DFT results

trigonal CaHgZn2S4 (P3m1); MACE-MPA-0 (machine-learned potential); formation energy per atom: -0.8 eV/atom
trigonal aluminum antimonate (AlSbO4) (P3_121), at 3 GPa; PET-MAD-S 1.6 (machine-learned potential); average volume per atom: 14 Å^3/atom
orthorhombic silica (SiO2) (C222_1), -4.5% biaxial strain in the (100) plane; non-SCC DFTB (tight binding); average volume per atom: 12 Å^3/atom; vs expt.: unstrained SiO2 (C2221): volume = 15.08 Å³/atom (diffraction)
monoclinic YSc2N3 (C2/m), +2% biaxial strain in the (100) plane; PBE; ΔE vs. the undeformed cell: 12.21 meV per atom; avg. in-plane stress (+ = tension): 7.833 GPa
B20 nickel monosilicide, -1.5% uniaxial strain along [110]; PBE; density of states within about 0.2 eV of the Fermi energy: 0.342 states/eV per atom; ΔE vs. the undeformed cell: 1.392 meV per atom; uniaxial stress σ (positive in tension): -2.484 GPa
Hg2GeSe4 (I-4); LDA; formation energy per atom: -0.2 eV/atom
greenockite (cadmium sulfide); r²SCAN; electron band mass: 0.16 m_0; vs expt.: electron mass = 0.208 m_e (wurtzite)
trigonal PbSnMoO6 (P312); r²SCAN; computed E_gap: 1.1 eV
tetragonal bismuth arsenate (BiAsO4) (I-4), at 0.5 GPa; revTPSS; computed E_g (direct): 3.583 eV
Au3Ag2Sn (C2/m), -1% biaxial strain in the (001) plane; r²SCAN; longest center-to-vertex distance in the Ag coordination polyhedron: 3.556 Å; strain perpendicular to the (001) plane: 1.078 %
cubic ordered ZnTe0.75S0.25 (P-43m), -2.4% biaxial strain in the (001) plane; PET-OMAD-S (machine-learned potential); ΔE vs. the undeformed cell: 6.560 meV per atom; avg. in-plane stress (+ = tension): -1.757 GPa
rock-salt cesium bromide, -3% biaxial strain in the (001) plane; PBE (remark: without LO-TO splitting); highest phonon wavenumber at q = 0 (without LO–TO splitting): 81 cm-1; vs expt.: unstrained CsBr (Pm-3m): highest zone-centre phonon = 76.39 cm⁻¹ (measured phonon dispersion)
half-Heusler TaFeSb, +0.5% biaxial strain in the (001) plane; PBEsol; computed E_g (direct): 1.520 eV
YTaFe4 (P-6m2), no spin; PBE; average volume per atom: 14 Å^3/atom
monoclinic ordered Ge0.5Si2.5N4 (Pm), +2% uniaxial strain along [100], other dimensions held; PBE; mean distance to the closest neighbouring atom: 1.760 Å; distance from nitrogen to the closest atom in its first coordination shell: 1.732 Å; longest center-to-vertex distance in the N coordination polyhedron: 1.863 Å
orthorhombic AgAu2 (Immm), -3% biaxial strain in the (001) plane; PBEsol; longest center-to-vertex distance in the Au coordination polyhedron: 3.023 Å; strain perpendicular to the (001) plane: 4.525 %